Computed values

Formula & Symmetry & System & Theory & Remark & Result & experimental value \\
\hline
Ni$_{3}$Mn$_{2}$Si$_{3}$ & P2$_{1}$/m & - & r2SCAN meta-GGA & - & atomic volume 12.0 Å³/atom & - \\
ZrScYO$_{5}$ & P1 & - & r2SCAN meta-GGA & - & atomic volume 12.6 Å³/atom & - \\
alpha-aluminium oxide & - & - & HSE06 hybrid DFT & - & calculated energy gap 8.16 eV & band gap = 8.8 eV (α (sapphire)) \\
RuFeLaSrO$_{6}$ & P2$_{1}$ & - & r2SCAN meta-GGA & - & maximum local magnetic moment 3.75 Bohr magnetons; magnetization 0.00 T; energy advantage of parallel spin alignment over the best alternative arrangement -67 meV per magnetic atom & - \\
Te$_{2}$S & P2$_{1}$ & - & r²SCAN+rVV10 & - & atomic volume 32.0 Å³/atom & - \\
Zr2Nb4Mn7 & R-3m & (10-14) surface & r2SCAN meta-GGA & - & WF 3.97 eV & - \\
InScZnSe$_{4}$ & C2/c & - & r²SCAN+rVV10 & - & density ρ 5.09 g/cm3; cohesive energy per atom 3.88 eV per atom & - \\
CoZn$_{2}$F$_{6}$ & P4$_{2}$/mnm & - & r²SCAN+U+rVV10 & the magnetic order is undecided & magnetic moment per atom 0.00 Bohr magnetons per atom & - \\
OsSbSe & P2$_{1}$/c & - & DD-r²SCANH with spin-orbit coupling & - & calculated energy gap 1.43 eV & - \\
NbCo$_{2}$Si & Cmc2$_{1}$ & - & r2SCAN meta-GGA & the magnetic order is undecided & maximum local magnetic moment 2.03 Bohr magnetons; magnetization 0.42 T; magnitude of the spin polarisation of the Fermi-level density of states 30 %; energy advantage of parallel spin alignment over the best alternative arrangement 0.0 meV per magnetic atom & - \\
NiSr$_{3}$O$_{4}$ & Pmmm & - & r²SCAN+U & - & density ρ 5.35 g/cm3; E$_{compound}$ − E$_{competing}$ phases 63 meV per atom & - \\
Sn$_{2}$LiAs$_{2}$ & R$\bar{3}$m & - & rev-vdW-DF2 & - & isolated-layer ionization energy IE (work function if metallic) 4.83 eV; vacuum potential step across an isolated monolayer 0.00 eV; calculated band gap increase from bulk to freestanding monolayer 0.00 eV; isolated-layer net areal moment density m/A 0 μB per nm²; E$_{exfol}$ 57.3 meV/Å^2 & - \\
SnZr$_{2}$S$_{6}$ & P$\bar{3}$1m & - & r²SCAN+rVV10 & - & atomic volume 23.2 Å³/atom & - \\
CrMg$_{5}$As$_{4}$ & P$\bar{3}$m1 & - & r²SCAN+rVV10 & the magnetic order is undecided & maximum local magnetic moment 3.55 Bohr magnetons; magnetization 0.23 T; magnitude of the spin polarisation of the Fermi-level density of states 100 %; energy advantage of parallel spin alignment over the best alternative arrangement 0.0 meV per magnetic atom & - \\
SnSrP$_{2}$ & P2$_{1}$2$_{1}$2$_{1}$ & - & r²SCAN+rVV10 & - & elastic shear modulus 24 GPa; Young's modulus of elasticity 63 GPa & - \\
SnAlNi$_{3}$ & P4/nmm & - & r2SCAN meta-GGA & - & atomic volume 13.3 Å³/atom & - \\
Rh$_{2}$GeS$_{5}$ & P$\bar{1}$ & - & r²SCAN+rVV10 & - & ΔH$_{f}$ -0.52 eV per atom & - \\
MgTe & P42/mmc & - & r²SCAN+rVV10 & - & density ρ 3.67 g/cm3; E$_{compound}$ − E$_{competing}$ phases 397 meV per atom; cohesive energy per atom 2.79 eV per atom & MgTe (phase not stated): cohesive energy = 2.86 eV per atom (heats of formation); MgTe (wurtzite, P63mc): density = 3.85 g/cm³ \\
Y2ZrBi2Se & P63/mmc & (10-14) surface & r2SCAN meta-GGA & - & surface energy σ 0.88 J m⁻² & - \\
ZrCuS$_{2}$ & P3m1 & - & the RPA on formation and cohesion (on r²SCAN's orbitals) & from hcp Zr & ACFDT-RPA formation energy -1.15 eV per atom & - \\
CdSe (cadmium selenide) & I432 & - & r²SCAN+rVV10 & - & elastic shear modulus 5 GPa; Young's modulus of elasticity 15 GPa & CdSe (P63mc): shear modulus = 15.29 GPa (polycrystal, 295 K, from pulse-echo speeds of sound), Young's modulus = 42 GPa \\
Cu4ZnMn2O8Te & C2/m & - & r²SCAN+U & - & atomic volume 12.8 Å³/atom & - \\
Ti$_{2}$O$_{3}$ (titanium sesquioxide) & Fddd & (010) slab & r2SCAN meta-GGA & - & WF 2.88 eV & Ti2O3 (R-3c): work function = 3.9 eV (single crystal, (10-12) face, UHV cleaved) \\
SnZnMn$_{2}$ & Cmcm & - & HSE06 hybrid DFT & - & calculated energy gap 0.00 eV & - \\
WMn$_{2}$O$_{5}$ & P$\bar{1}$ & - & r²SCAN+U & - & E$_{compound}$ − E$_{competing}$ phases 16 meV per atom & - \\
Al$_{5}$BeCo$_{8}$ & Cmmm & - & r2SCAN meta-GGA & - & atomic volume 11.0 Å³/atom & - \\
BiSn$_{2}$Al & R3m & - & r²SCAN+rVV10 & - & ΔH$_{f}$ 0.04 eV per atom & - \\
Fe$_{5}$Mn & F$\bar{4}$3m & - & r2SCAN meta-GGA & - & calculated energy gap 0.00 eV & - \\
Ni$_{2}$NbHf & P4/mmm & - & r2SCAN meta-GGA & - & density ρ 10.68 g/cm3; E$_{compound}$ − E$_{competing}$ phases 198 meV per atom; cohesive energy per atom 5.70 eV per atom; total density of states (TDOS) at E$_{F}$ 0.85 per eV per atom & - \\
Mg4V3O7 & R-3 & - & HSE06 hybrid DFT & - & calculated energy gap 3.11 eV & - \\
ZnGe$_{2}$Sb$_{2}$ & C2/m & - & r²SCAN+rVV10 & - & density ρ 5.57 g/cm3; cohesive energy per atom 3.06 eV per atom; total density of states (TDOS) at E$_{F}$ 0.052 per eV per atom & - \\
Sc$_{2}$Te$_{3}$ (scandium(III) telluride) & R$\bar{3}$c & - & r²SCAN+rVV10 & - & atomic volume 30.1 Å³/atom & Sc2Te3 (Fddd): volume = 29.41 Å³/atom (298 K, diffraction) \\